Computed values

Compound	Space group	Case	Functional	Remark	Result	lab value
As₂Se₃	-	2D sheet	GGA-PBE	-	electron affinity 3.72 eV	-
TiNb3Mo2C3	P3m1	V substituting for Ti, 1 in 4	LAK	doubtful: it includes the strain energy of another functional's geometry	substitution energy 0.38 eV	-
Ni3CuSn2	P-6m2	-	r²SCAN	doubtful: it includes the strain energy of another functional's geometry	formation energy 0.00 eV/atom	-
Ni₂GeSi(001) slab	P2₁/m	film thickness 5.7 Å	GGA-PBEsol	-	work function 4.37 eV	-
Mg2CdSe2S	Cmc21	As substituting for Se, 25% As	r²SCAN	-	net spin moment of the cell 1 μB; largest spin moment on one atom 0.330 μB	-
MgZnScAl₃O₈	R3m	-	GGA-PBEsol	-	electron effective mass 0.38 m_e	-
SrCaIr₂O₆	Amm2	-	SevenNet-l3i5 (machine-learned potential)	-	transverse speed of sound in a polycrystal 2.719 km/s; elastic Debye temperature 393.9 K	-
Si₂CGe	R3m	neutral Ge antisite on the Si site (Ge(Si)) (next to 4 C), cell size N_atoms = 32	DFT-LDA	-	density of states within about 0.4 eV of the Fermi level 0.200 states/eV per atom	-
epsilon-FeSi	P2₁3	-	MACE-MPA-0 (machine-learned potential)	-	volume 10.7 Å³/atom	-
GeSb₂SeTe₃	-	neutral Te vacancy defect (v(Te)) (next to 3 Ge and 3 Sb) in a sheet, vs. pure elements, 28 atoms/cell	WC	doubtful: it includes the strain energy of another functional's geometry	formation energy 1.72 eV	-
CsKNaAlH₆	F4̄3m	-	GGA-PBE	-	hole mass (harmonic mean over directions) 0.962 m_e	-
AuAg	R-3m	Cd substituting for Au, 6.25% Cd	GGA-PBE	-	lattice constant a 2.938 Å; lattice constant c 14.41 Å; mean distance from the doped site to its 12 nearest neighbours 2.949 Å; change in volume per atom 0.555 %	-
TaSi₄C₅	R3m	B at the C position (B(C)) (site 5 of 5), 20% B-doped	GGA-PBE	-	density of states within about 0.4 eV of the Fermi level 0.277 states/eV per atom	-
CuAl2-type Ta₂Ni	-	-	GGA-PBE	-	volume 15.8 Å³/atom	volume 15.69 Å³/atom (diffraction)
fcc La	-	-	GGA-PBEsol	-	density of states within about 0.2 eV of the Fermi level 1.766 states/eV per atom; mean Fermi velocity 4.536 10⁵ m/s	-
YScSi₂O₇	C2	Ga at the Si position (Ga(Si)), 1-in-6 replacement	r2SCAN+D3(BJ)	doubtful: it includes the strain energy of another functional's geometry	substitution energy 5.95 eV	-
W₄GeSi₇	Amm2	-	GGA-PBE	-	lattice constant a 3.242 Å; lattice constant b 6.497 Å; lattice constant c 15.84 Å	-
hexagonal VSi₂(0001) slab	-	film thickness 8.5 Å	PET-OMat-S (machine-learned potential)	-	surface energy 1.98 J/m2	-
Ga₂TeSe	R3m	2D sheet, 1L nanosheet	MACE-MPA-0+D3(BJ) (machine-learned potential)	-	cleavage energy 0.36 J/m2	-
NbMoGe4	Pmc21	neutral Nb interstitial, 24-atom cell, from the pure elements	rSCAN	doubtful: it includes the strain energy of another functional's geometry	formation energy 3.86 eV	-
Tc	Fm-3m	(001) surface, 3.9 Å film	DFT-LDA	-	density of states within about 0.2 eV of the Fermi level 1.288 states/eV per atom	-
SnSe₂	-	Zr at the Sn position (Zr(Sn)) in a sheet, 1-in-12 replacement	GGA-PBEsol	-	substitution energy -2.32 eV	-
Pt₃S₂Se₄	C2/m	neutral Pt antisite on the S site (Pt(S)), cell size N_atoms = 27	GGA-PBEsol	-	mean outward shift of the defect site's first shell of neighbours -0.024 Å; largest shift of a host atom 0.263 Å	-
PbPTe₃	R3̄	-	r2SCAN+rVV10	-	electron effective mass 0.40 m_e	-
wurtzite MgTe	P63mc	neutral Mg vacancy, under -0.75% of biaxial strain in the (0001) plane, 36-atom cell	PBEsol+D3	doubtful	net spin moment of the cell 1.999 μB	-
NiAl(101̄0) slab	R3̄m	film thickness 5.5 Å	r²SCAN	-	work function 4.39 eV	NiAl (Pm-3m): work function 4.8 eV (single crystal, (110) face)
Zn₄S₃Te(112̄0) slab	P3m1	film thickness 3.9 Å	r²SCAN	-	ionization potential 6.16 eV	-
Pb₄SnSe₅(110) slab	I4/mmm	film thickness 12.1 Å	vdW-DF-cx	-	ionization potential 4.25 eV	-
Li₂BaGa₂(100) slab	I4/mmm	film thickness 7.4 Å	WC	-	work function 2.70 eV	-
ScBiFe₂O₆	R3	-	r²SCAN	not the ground state	largest spin moment on one atom 3.846 μB	-
rock-salt TiN	Fm-3m	(001) surface, 6.3 Å film	GGA-PBE	doubtful: it includes the strain energy of another functional's geometry	surface energy 1.15 J/m2	-
Zr₁₀Al₃Sb₃	P6̄2m	Zn at the Al position (Zn(Al)), 1-in-6 replacement	vdW-DF	doubtful: it includes the strain energy of another functional's geometry	substitution energy 0.48 eV	-